Calculated properties

Compound & Space group & System & Method & Remark & Result & experiment \\
\hline
HfZrO & P3m1 & - & MACE-MPA-0 (machine-learned potential) & - & shear modulus (Hill average) 71.28 GPa; Young's modulus (Hill average) 188.6 GPa; elastic constant C11 287.2 GPa; elastic constant C12 135.1 GPa; elastic constant C13 127.1 GPa; elastic constant C33 248.9 GPa & - \\
MnAl₅ & P6̄2m & - & SCAN & - & volume 14.0 Å³/atom & - \\
ordered Sr₀.₅Ca₀.₅AgGa & P3̄m1 & - & HSE12s+SOC & without LO-TO splitting & highest zone-center phonon frequency 187 cm-1 & - \\
molybdenum monoarsenide (MoAs) & P6̄m2 & - & r²SCAN & - & elastic constant C33 420.8 GPa; elastic constant C44 153.7 GPa; highest zone-centre vibration of the computed cell 288.0 cm⁻¹; Poisson's ratio (Hill average) 0.251; longitudinal speed of sound in a polycrystal 6.344 km/s; transverse speed of sound in a polycrystal 3.658 km/s & - \\
Ba₂IrCu & R3m & - & PET-OMAD-S (machine-learned potential) & - & lowest optical phonon at the zone centre (negative if imaginary) 52.89 cm⁻¹ & - \\
CoNiSn4 & R-3m & - & PBEsol+DMFT & - & largest lasting moment of a d shell in the paramagnet 0.100 μB; largest instantaneous moment of a d shell 1.345 μB; mass enhancement of the quasiparticles 1.202 & - \\
LaAlTe2 & Pm & -3.6% uniaxial strain along [001], other dimensions held & PET-OMat-S (machine-learned potential) & without LO-TO splitting & highest zone-center phonon frequency 286 cm-1 & - \\
wurtzite ZnO & P63mc & +4.5% shear strain between [0001] and [1-100] & HSE & - & calculated band gap 2.46 eV & unstrained ZnO (hexagonal, P63mc): band gap 3.3 eV \\
Ti₂Sn & P6̄2m & - & optPBE-vdW & - & volume 19.0 Å³/atom & Ti2Sn (P63/mmc): volume 17.81 Å³/atom (diffraction) \\
TlSrSCl & R3m & - & TASK & - & hole mass (harmonic mean over directions) 1.078 m_e & - \\
BeInAlTe2Se2 & C2 & - & GGA-PBEsol & - & mean electron effective mass 0.18 m_e & - \\
Mo₄Rh & R3̄m & - & MACE-MPA-0 (machine-learned potential) & - & shear modulus (Hill average) 74.83 GPa; Young's modulus (Hill average) 205.7 GPa; elastic constant C11 386.4 GPa; elastic constant C12 241.6 GPa; elastic constant C13 198.3 GPa; elastic constant C33 406.1 GPa & - \\
antimony trifluoride (SbF₃) & Cmcm & - & r²SCAN+D3(BJ) & - & lowest optical phonon at the zone centre (negative if imaginary) -169.7 cm⁻¹ & - \\
TaRu₂ & P6̄m2 & - & vdW-DF3-opt2 & - & volume 15.0 Å³/atom & - \\
NbTi₃Sb₂P₂ & P3m1 & +1.5% uniaxial strain along [0001] & r²SCAN & - & density of states within about 0.2 eV of the Fermi level 0.419 states/eV per atom; energy relative to the unstrained cell 1.840 meV/atom; uniaxial stress, positive in tension 2.118 GPa & - \\
ordered Li₂SnSe₁.₅S₀.₅Te & P1 & - & MACE-MPA-0+D3(BJ) (machine-learned potential) & - & bulk modulus 27 GPa & - \\
MgPb3SnS5 & R3m & - & r²SCAN & - & formation energy -0.79 eV/atom & - \\
CaZr2Co2 & I4/mmm & - & HSE & - & lowest optical phonon at the zone centre (negative if imaginary) 120.8 cm⁻¹ & - \\
ordered In₀.₅Ga₀.₅SbO₄ & P1̄ & - & GAM & doubtful: it includes the strain energy of another functional's geometry & energy of mixing from GaSbO4 and InSbO4 in the P21/c structure 12.15 meV/atom & - \\
CaScCu2Si2 & P-3m1 & - & GGA-PBEsol & without LO-TO splitting & highest zone-center phonon frequency 339 cm-1 & - \\
Nb2Co3NiSi4 & C222 & - & r²SCAN & - & formation energy -0.52 eV/atom & - \\
ordered Mg₀.₂₅Cd₀.₇₅S & P4̄3m & - & r²SCAN+D3(BJ)-ATM & - & volume 24.4 Å³/atom & - \\
CdHgZnTe₃ & P3m1 & - & GGA-PBEsol & without LO-TO splitting & highest zone-center phonon frequency 179 cm-1 & - \\
Sc₂Rh₆B & Fm3̄m & - & r²SCAN & - & electron-phonon coupling constant λ 0.283; electrons' mean free path at 300 K 8.770 nm & - \\
TaNi2Al & Fm-3m & - & GGA-PBEsol & without LO-TO splitting & highest zone-center phonon frequency 303 cm-1 & - \\
Y2In2AlN5 & R-3m & - & GGA-PBEsol & without LO-TO splitting & highest zone-center phonon frequency 622 cm-1 & - \\
rock-salt cadmium sulfide & Fm3̄m & +1% biaxial strain in the (110) plane, other dimensions held & HSE & - & calculated band gap 1.18 eV & unstrained CdS (P63mc): band gap 2.42 eV (bulk) \\
ordered Hg₀.₂Zn₀.₈S₀.₂Se₀.₈ & R3m & -0.5% biaxial strain in the (10-10) plane & HSE & - & lattice constant c 49.74 Å; density 5.716 g/cm³; mean distance to the nearest neighbour 2.446 Å; shortest distance from Se to its first shell of neighbours 2.449 Å; longest distance from Se to its first shell of neighbours 2.620 Å; strain normal to the (10-10) plane 0.440 % & - \\
In4AlN5 & R3m & -1.5% uniaxial strain along [1-100] & HISS & - & calculated band gap 1.73 eV & - \\
SrPdAg₄ & P6̄m2 & on the lattice of SrPdCu4 & r²SCAN & - & lowest optical phonon at the zone centre (negative if imaginary) -45.09 cm⁻¹ & - \\
LaRh2NiB & P4/mmm & - & r²SCAN & - & phonon-limited resistivity at 300 K 17.2 μΩ cm & - \\
ordered PbGe₀.₅Sn₀.₅ & R3̄m & - & HISS & - & volume 34.2 Å³/atom & - \\